InP, (110) face, 8.3 Å film | vdW-DF2 | ionization potential: 5.4 eV [expt.: ionisation energy = 5.85 eV ((110) face, photoemission)]
SnBiSbSe4 in R3m, sheet, 2 layers | DFT (LDA) (remark: doubtful) | ionization potential: 5.4 eV
CrNbO4 in I41md, (110) surface, 9.4 Å film | DFT-PBE | ionization potential: 6.0 eV
Ga5PAs2Sb2 in Imm2, (100) face, 4.2 Å film | DFT-r2SCAN | ionization potential: 5.4 eV
MoSeTe in P-3m1, sheet, 3 layers | optB88-vdW (remark: doubtful) | ionization potential: 3.7 eV
GeSi3 in R3m, (11-20) surface, 7.8 Å film, hydrogen-capped | DFT-PBEsol | ionization potential: 4.6 eV
GaAlO3 in Pmn21, (100) face, 10.7 Å film | DFT-PBEsol (remark: doubtful: the cells may differ in a second way, such as a distortion that only some of them made, so their differences needn't come from the stated change) | ionization potential: 6.9 eV
Sn2CGe in R3m, (11-20) face, 7.8 Å film | DFT-PBEsol | ionization potential: 4.3 eV
monoclinic HfO2 in P21/c, (010) face, 10.3 Å film | revPBE | ionization potential: 3.4 eV
wurtzite CdSe in P63mc, (10-10) surface, 3.7 Å film | HSEsol | ionization potential: 6.1 eV [expt.: CdSe (P63mc): ionisation energy = 6.62 eV (photoemission)]
BaGeO3 in P212121, (001) surface, 12.8 Å film | DFT-PBEsol | ionization potential: 5.3 eV
Tl2SnCl6 in Fm-3m, (111) face, 5.9 Å film | DFT (LDA) | ionization potential: 7.4 eV
rutile GeO2, (101) face, 7.3 Å film | TPSS | ionization potential: 7.3 eV
ordered Ga0.5Al0.5N in R3m, (11-20) face, 6.3 Å film | HSE06@PBE | ionization potential: 6.6 eV
ordered GaAs0.2Sb0.8 in I-4, (100) face, 9.5 Å film | DFT-PBEsol | ionization potential: 4.9 eV
3R-MoSSe in R3m, 2D form, 2 layers | optB86b-vdW (remark: doubtful) | ionization potential: 4.7 eV
CuPt-ordered AlGaAs2 in R3m, (11-20) surface, 8.0 Å film | DFT-r2SCAN | ionization potential: 5.5 eV
WAsBr in P63mc, sheet, 1 layer | DFT (LDA) (remark: doubtful) | ionization potential: 6.1 eV
NbP in I41md, (110) face, 8.2 Å film | revPBE | ionization potential: 3.9 eV
InGa2P3 in Cmc21, (110) face, 11.6 Å film | DFT-PBEsol | ionization potential: 5.4 eV
BiSbTe3 in P2/m, sheet, 2 layers | PBE+D4 | ionization potential: 4.8 eV
BSbO4 in I41/amd, (110) face, 6.7 Å film | DFT-r2SCAN | ionization potential: 8.4 eV
Mg2SnO4 in Pbam, (010) face, 14.7 Å film | DFT-PBEsol | ionization potential: 6.7 eV
CuGaS2 in P3m1, (11-20) surface, 7.5 Å film | DFT-PBEsol | ionization potential: 5.2 eV
LuNbO4 in I41/amd, (110) face, 5.0 Å film | DFT-r2SCAN | ionization potential: 7.7 eV
α-PbO in P4/nmm, 2D form, 3 layers | r2SCAN+rVV10 | ionization potential: 4.4 eV
SnZnSe2 in R3m, sheet, 1 layer | revPBE+D3(BJ) (remark: doubtful) | ionization potential: 5.2 eV
InGa5N6 in P31m, (10-10) face, 9.7 Å film | HSE06@PBE | ionization potential: 6.8 eV
ordered Ga0.2Al0.8As in I-4, (100) face, 18.0 Å film | DFT-HSE06 | ionization potential: 5.4 eV
zincblende AlP in F-43m, (110) face, 5.8 Å film | DFT (LDA) | ionization potential: 5.7 eV
SrMgSe2 in P4/mmm, (110) face, 8.9 Å film | DFT-PBEsol | ionization potential: 4.5 eV
ordered Sc0.5In0.5N in P4/mmm, (110) face, 11.4 Å film | DFT-PBE | ionization potential: 3.8 eV